Calculated properties

At the r²SCAN+rVV10 level, C13H19NO4 (P21) shows an average volume per atom of 7.9 Å^3/atom. At the r2SCAN level, Ac2Cs5F12 (C2/m) shows an average volume per atom of 24.7 Å^3/atom. According to r2SCAN, BaIn4MgPd2 (Amm2) has an average volume per atom of 23.6 Å^3/atom. At the r2SCAN level, Ba3CaO9Sb2 (P-3m1) shows an average volume per atom of 14.6 Å^3/atom. Experimentally, Ba3CaO9Sb2 (C2/c) has a volume of 15.42 Å³/atom (298 K, diffraction). At the r²SCAN+U level, F6NaVZn (P-31c) shows an average volume per atom of 12.7 Å^3/atom. At the r2SCAN level, AuCuF6 (P2_1/c) shows an average volume per atom of 13.5 Å^3/atom. At the r²SCAN+rVV10 level, TiH2Te2 (C2/m) shows an average volume per atom of 23.0 Å^3/atom. At the r2SCAN level, La2MgNi3Ga4 (P-4m2) shows an average volume per atom of 18.6 Å^3/atom. At the r2SCAN level, CrFeAs2 (Pnnm) shows an average volume per atom of 16.1 Å^3/atom. At the r2SCAN level, As2NiZr6 (P-62m) shows an average volume per atom of 19.5 Å^3/atom. According to r2SCAN, NiYb (Pnma) has an average volume per atom of 19.7 Å^3/atom. At the r2SCAN level, BaGe3Ni (I4mm) shows an average volume per atom of 20.3 Å^3/atom. According to r2SCAN, Sc4C2TeS (P-6m2) has an average volume per atom of 16.7 Å^3/atom. At the r2SCAN level, Cr3Rh5 (Cmmm) shows an average volume per atom of 13.6 Å^3/atom. According to r2SCAN, Ge5Ir3La2 (Ibam) has an average volume per atom of 18.9 Å^3/atom. At the r²SCAN+rVV10 level, KAcSn2Cl8 (P-1) shows an average volume per atom of 31.7 Å^3/atom.